We ran LDA on hexagonal zinc telluride in P63/mmc and found that its cell volume per atom is 27.2 Å3/atom. Measurements on ZnTe (F-43m) find a volume of 28.22 Å³/atom (diffraction).

We ran PBEsol on rhombohedral Ni2Cu3 in R-3m (+1% uniaxial deformation along [0001]) and found that its cell volume per atom is 10.9 Å3/atom.

When Ta2Nb2AsBi3 in C2 is calculated with LDA, the cell volume per atom is 20.7 Å3/atom.

When Ti5C2N3 in I4/mmm (-1.5% uniaxial strain along [001]) is calculated with GFN1-xTB (tight binding), the cell volume per atom is 9.4 Å3/atom.

When L12 ZrIr3 (under biaxial strain of -0.5% in the (001) plane) is calculated with PBE, the cell volume per atom is 15.7 Å3/atom. In the lab, unstrained ZrIr3 (Pm-3m) shows a volume of 15.33 Å³/atom (diffraction).

We ran r2SCAN+rVV10 on trigonal NbWSe3Te in P3m1 and found that its cell volume per atom is 22.7 Å3/atom.

When cubic Pr2ZnTiO6 in Fm-3m is calculated with PET-OMat-S (machine-learned potential), the cell volume per atom is 12.3 Å3/atom.

We ran GFN1-xTB (tight binding) on hexagonal ordered W0.5Mo0.5Se2 in P-6m2 (under biaxial strain of -1% in the (0001) plane) (remark: doubtful: it relaxed to a cell whose proportions differ from the given one's by over 8%) and found that its cell volume per atom is 19.0 Å3/atom.

When orthorhombic PbSnOF2 in Pmmn is calculated with SevenNet-0 (machine-learned potential), the cell volume per atom is 19.2 Å3/atom.

We ran PET-OMat-S (machine-learned potential) on monoclinic GeSi2N4 in P21/m and found that its cell volume per atom is 11.3 Å3/atom.

When cubic Li2Y in Fd-3m is calculated with PET-OMat-S (machine-learned potential), the cell volume per atom is 23.8 Å3/atom.

When orthorhombic PtAl3 in Cmmm is calculated with PBE, the cell volume per atom is 15.4 Å3/atom.

We ran PBEsol on rhombohedral PdNi in R-3m (under biaxial strain of +1% in the (0001) plane) and found that its cell volume per atom is 12.9 Å3/atom.

When rhombohedral Na2Hf3Cl8 in R3m (under biaxial strain of +1.5% in the (11-20) plane) is calculated with PBEsol, the cell volume per atom is 22.9 Å3/atom.

We ran PBEsol+D3(BJ)-ATM on tetragonal ordered Zr0.5Ti0.5O2 in I-4m2 and found that its cell volume per atom is 12.6 Å3/atom.

When rhombohedral IrCo in R-3m is calculated with PBE (remark: not the ground state), the cell volume per atom is 12.9 Å3/atom.

When tetragonal InAgSi2O6 in I-42m is calculated with PBE, the cell volume per atom is 9.5 Å3/atom.

We ran GFN1-xTB (tight binding) on Sn in Pm-3m and found that its cell volume per atom is 24.4 Å3/atom. In the lab, Sn (I41/amd) shows a volume of 27.05 Å³/atom (diffraction).

We ran PBE on trigonal lanthanum oxyselenide in P-3m1 (under biaxial strain of -3% in the (0001) plane) and found that its cell volume per atom is 20.2 Å3/atom. When unstrained La2O2Se (P-3m1) is measured, the volume is 20.44 Å³/atom (diffraction).

When hexagonal ZrPt6Si6 in P6/mmm (at p = 10 GPa) is calculated with CHGNet 0.3.0 (machine-learned potential), the cell volume per atom is 15.0 Å3/atom.

When wurtzite zinc monosulfide in P63mc (+2.25% uniaxial deformation along [0001]) is calculated with rev-vdW-DF2, the cell volume per atom is 20.3 Å3/atom. In experiments on unstrained ZnS (P63mc), the volume is 19.81 Å³/atom (diffraction).

We ran PBE+U on Li2CoGaF7 in Imma and found that its cell volume per atom is 12.1 Å3/atom.

We ran MACE-MPA-0 (machine-learned potential) on orthorhombic Ta8C3N5 in Pmmm (Pmmm chemical order, 58% hetero-pairs) and found that its cell volume per atom is 11.1 Å3/atom.

When GeSi3C in R3m (+2.4% biaxial strain in the (0001) plane) is calculated with GFN1-xTB (tight binding), the cell volume per atom is 18.9 Å3/atom.